Simulation summary

## PbCaHf₂O₆ (Pmm2)
PBEsol results
harmonic mean of the directional hole effective masses: 1.024 m0

## Hf₂ZrV (Imm2), +0.5% biaxial strain in the (001) plane
PBEsol results
density of states within about 0.2 eV of the Fermi energy: 1.372 states/eV per atom
average band velocity magnitude at EF: 2.242 10⁵ m/s
spin polarization near EF: -34.53 %
largest atomic spin magnetic moment: 1.895 μB

## ZrZn₃ (Pm3̄m), on the lattice of ZrHg3
PBEsol results
mean nearest-neighbour distance: 3.090 angstrom
mean distance between the zinc site and the 12 closest atoms: 3.090 angstrom

## trigonal Se (P3₂21), +1% biaxial strain in the (0001) plane
PBE+D3(BJ) results
remark: doubtful: it relaxed to a cell whose proportions differ from the given one's by over 8%
cell volume per atom: 25 Å³/atom
observed: unstrained Se (P3121): volume 27.26 Å³/atom (diffraction)

## Mg4SSe2Te (P3m1)
PET-MAD-S 1.6 (machine-learned potential) results
E_f: -1.4 eV per atom

## VWN2 (Pmm2), +2.4% biaxial strain in the (001) plane, other dimensions held
PBE results
density of states within about 0.2 eV of the Fermi energy: 0.531 states/eV per atom
ΔE vs. the undeformed cell: 28.64 meV/atom
average in-plane stress (σxx + σyy)/2 (tensile > 0): 19.49 GPa

## Mo2ReS3Se3, sheet, +2% biaxial strain in its plane
PBE results
density of states within about 0.2 eV of the Fermi energy: 0.412 states/eV per atom
ΔE vs. the undeformed cell: 7.672 meV/atom
mean normal membrane stress (tension positive): 2.062 N/m

## In2Ga2P3Sb (Cm)
PBEsol results
lowest optical phonon frequency at Γ (imaginary shown as negative): 32.77 cm^-1

## WSi₂ (P6₄22), on the lattice of TaSi2
PET-OMat-S (machine-learned potential) results
shear modulus (VRH average): 93.96 GPa
VRH Young's modulus: 233.3 GPa
elastic stiffness constant C11: 245.8 GPa
elastic stiffness constant C12: 44.80 GPa
elastic stiffness constant C13: 130.8 GPa
elastic stiffness constant C33: 306.9 GPa
observed: unstrained WSi2 (I4/mmm): shear modulus 204 GPa, Young's modulus 467.9 GPa

## Zn₃InScO₆ (R3m), +2% uniaxial strain along [11-20]
PBEsol results
effective mass of electrons: 0.26 m0

## cubic CaVO₃ (Pm3̄m), at 12 GPa
PBE results
cell volume per atom: 10 Å³/atom

## Ge₂Sn₉C (P3m1)
PBEsol results
cell volume per atom: 30 Å³/atom

## GeHfO₄ (P6̄m2)
PW91 results
calculated electronic band gap: 4.2 eV

## TiO₂ (Pnma)
PBEsol results
static relative permittivity: 13
observed: TiO2 (phase not stated): static permittivity 100 (same at 1 MHz)

## Fe2CoNiB4 (Pm), +2% biaxial strain in the (001) plane, other dimensions held
PBE results
mean nearest-neighbour distance: 1.981 angstrom
d_min(Fe–first shell): 2.117 angstrom
maximum first-shell bond length around iron: 2.208 angstrom

## MgAg₂Al (Fm3̄m)
vdW-DF-C09 results
remark: without LO-TO splitting
maximum zone-center phonon frequency (no LO-TO splitting): 260 cm^-1

## NbFe₂Al (Fm3̄m), on the lattice of VFe2Al
PBE results
bulk modulus K: 328 GPa

## Fe2Pt3Pd3 (P4mm)
PBEsol results
net spin moment: 1.1 μB per atom

## ZrNiSi₂ (Pmc2₁), +1% biaxial strain in the (100) plane
r²SCAN results
a: 2.921 angstrom
b: 6.882 angstrom
lattice constant c: 6.024 angstrom
crystal density: 5.653 g/cm3
mean nearest-neighbour distance: 2.455 angstrom
d_min(Zr–first shell): 2.755 angstrom

## Pt₂Ni₂SiGe₃ (Pm), +2.25% shear strain between [001] and [010]
MACE-MPA-0 (machine-learned potential) results
ΔE vs. the undeformed cell: 1.056 meV/atom
τ: 1.003 GPa

## InB2As3 (P-6m2), at 1 GPa
PBE+D3(BJ) results
a: 3.400 angstrom
lattice constant c: 21.47 angstrom
crystal density: 5.581 g/cm3
mean nearest-neighbour distance: 2.166 angstrom
d_min(As–first shell): 1.963 angstrom
maximum first-shell bond length around arsenic: 2.716 angstrom

## Ba₃ICl₅, two-dimensional crystal
r²SCAN results
remark: doubtful
ionization potential (IP): 7.4 eV

## GeHf2O6 (C2)
MACE-MPA-0 (machine-learned potential) results
bulk modulus K: 58 GPa

## HfTiVN₃ (I4mm), -1.2% biaxial strain in the (001) plane
PBEsol results
density of states within about 0.2 eV of the Fermi energy: 0.481 states/eV per atom
ΔE vs. the undeformed cell: 6.499 meV/atom
average in-plane stress (σxx + σyy)/2 (tensile > 0): -9.184 GPa

## LiInSe₂ (P4̄m2)
LDA results
remark: without LO-TO splitting
maximum zone-center phonon frequency (no LO-TO splitting): 394 cm^-1

## HfTiS₂Se₂ (C2)
PET-OMat-S (machine-learned potential) results
E_f: -1.1 eV per atom

## Bi₂Te₃, two-dimensional crystal
PBEsol results
ionization potential (IP): 5.4 eV

## InGaAlN₃ (P3m1), +2.25% biaxial strain in the (0001) plane
PBE results
calculated electronic band gap: 0.7 eV

## TiTaMo₂ (Pmmm)
EAM (force field) results
remark: without LO-TO splitting
maximum zone-center phonon frequency (no LO-TO splitting): 286 cm^-1

## GdCuSb₂ (P4/nmm)
PBE results
cell volume per atom: 23 Å³/atom

## GaY2N3 (P3m1)
LAK results
calculated electronic band gap: 1.5 eV

## rock-salt GaN
MS2 results
cell volume per atom: 9 Å³/atom
observed: GaN (P63mc): volume 11.52 Å³/atom (diffraction)